## Ge1 N4 Si1 Zn2 (Pc), biaxially strained by +2.25% in the (001) plane
GGA-PBEsol results
lattice constant a: 5.224 Å
lattice parameter b: 5.462 Å
lattice parameter c: 8.123 Å
mass density: 5.369 g/cm^3
mean NN distance: 1.844 Å
smallest first-neighbour distance of germanium: 1.861 Å

## Mg1 Pb1 (P4/mmm), biaxially strained by +3.6% in the (001) plane
SevenNet-0 (machine-learned potential) results
remark: doubtful: it relaxed to a cell whose proportions differ from the given one's by over 8%
total energy per atom referenced to zero strain: 2.609 meV atom⁻¹
average in-plane stress (tensile positive): 0.261 GPa

## Mo1 S7 Se1 Ta3 (P3m1)
DFT-LDA results
remark: doubtful
density of states within about 0.4 eV of the Fermi energy: 0.463 states/eV per atom

## As1 In3 N1 P1 (Imm2)
r²SCAN results
atomic volume: 22.7 Å^3/atom

## Ge2 Pb3 (R3̄m)
DFT-LDA results
lowest zone-centre optic mode frequency (negative when imaginary): 18.25 cm^-1

## K2PdF6 (Fm-3m)
r²SCAN results
remark: doubtful
direction-averaged hole mass mh (harmonic mean): 4.945 m_0

## Co1 Hf1 Pt1 Si2 (Cmme), constrained to the HfCoNiSi₂ lattice
SCAN results
density of states within about 0.2 eV of the Fermi energy: 0.394 states/eV per atom

## tin(II) chloride, 2D form
SCAN results
theoretical minimum direct energy gap: 3.427 eV

## calcium sulphate (F4̄3m)
GGA-PBEsol results
atomic volume: 25.3 Å^3/atom
measured: CaSO4 (Cmcm): volume 12.73 Å³/atom (diffraction)

## C2 Si1 Ti1 (P3m1)
GGA-PBE results
remark: without LO-TO splitting
highest phonon wavenumber at q = 0 (without LO–TO splitting): 791 cm^-1

## Al2Cu (P4/mmm)
GGA-PBEsol results
density of states within about 0.2 eV of the Fermi energy: 0.294 states/eV per atom
Voigt–Reuss–Hill shear modulus: 55.50 GPa
modulus of elasticity (Hill average): 140.1 GPa
elastic constant C11: 200.6 GPa
elastic constant C12: 20.35 GPa
elastic constant C13: 70.30 GPa
measured: Al2Cu (I4/mcm): shear modulus 41.4 GPa (4.2 K, ultrasonic pulse-echo); Al2Cu (body-centred tetragonal, I4/mcm): Young's modulus 105 GPa

## CuPt-ordered GaP₀.₅As₀.₅ (R3m)
PET-OMAD-S (machine-learned potential) results
atomic volume: 21.4 Å^3/atom

## Ca1 Ga9 Ni1 (P6₃/mmc)
GGA-PBE results
formation enthalpy: -0.24 eV per atom

## Bi2 Cu1 Mg1 Sr1 (P3m1)
MACE-MPA-0 (machine-learned potential) results
atomic volume: 30.1 Å^3/atom

## Ge2 S5 Sc2 (P3̄m1)
DFT-LDA results
remark: without LO-TO splitting
highest phonon wavenumber at q = 0 (without LO–TO splitting): 363 cm^-1

## Cd1 Cs1 Se3 Y1 (Cmcm), biaxially strained by +1% in the (010) plane
GGA-PBE results
atomic volume: 33.3 Å^3/atom
measured: unstrained Cd1 Cs1 Se3 Y1 (Cmcm): volume 30.91 Å³/atom (153 K, diffraction)

## Al1 B1 N2 (P6̄m2)
DFT-LDA results
atomic volume: 11.8 Å^3/atom

## lithium nitride hydride (I4₁/a)
GGA-PBEsol results
lattice constant a: 4.811 Å
lattice parameter c: 9.812 Å
mass density: 1.251 g/cm^3
mean NN distance: 1.926 Å
smallest first-neighbour distance of lithium: 1.910 Å
longest center-to-vertex distance in the Li coordination polyhedron: 2.170 Å
measured: a = 4.886, c = 9.918 Å (tetragonal low-temperature phase, 298 K, powder XRD)

## Ag6 In1 Zn1 (P4/mmm), -2.4% uniaxial deformation along [100]
GGA-PBE results
density of states within about 0.2 eV of the Fermi energy: 0.294 states/eV per atom
total energy per atom referenced to zero strain: 1.317 meV atom⁻¹
σ (uniaxial, tension positive): -0.613 GPa

## lithium gallium telluride (R3m)
GGA-PBEsol results
formation enthalpy: -0.49 eV per atom

## Mo1 S1 Se1 (P6̄m2), pressurized to 1 GPa
B3LYP results
theoretical minimum direct energy gap: 1.778 eV

## scandium aluminate (R3m)
PET-MAD-S 1.6 (machine-learned potential) results
atomic volume: 10.4 Å^3/atom
measured: ScAlO3 (Pnma): volume 9.30 Å³/atom (diffraction)

## ordered Hf₀.₅Zr₀.₅Mo₂ (F4̄3m)
GGA-PBEsol results
lattice constant a: 7.514 Å
mass density: 10.23 g/cm^3
mean NN distance: 2.809 Å
smallest first-neighbour distance of zirconium: 3.115 Å
longest center-to-vertex distance in the Zr coordination polyhedron: 3.253 Å

## Hf1 O6 Pb2 Ti1 (P4/mmm), pressurized to 15 GPa
GGA-PBEsol results
lattice constant a: 3.941 Å
lattice parameter c: 7.805 Å
mass density: 10.09 g/cm^3
mean NN distance: 2.091 Å
smallest first-neighbour distance of oxygen: 1.873 Å
longest center-to-vertex distance in the O coordination polyhedron: 2.029 Å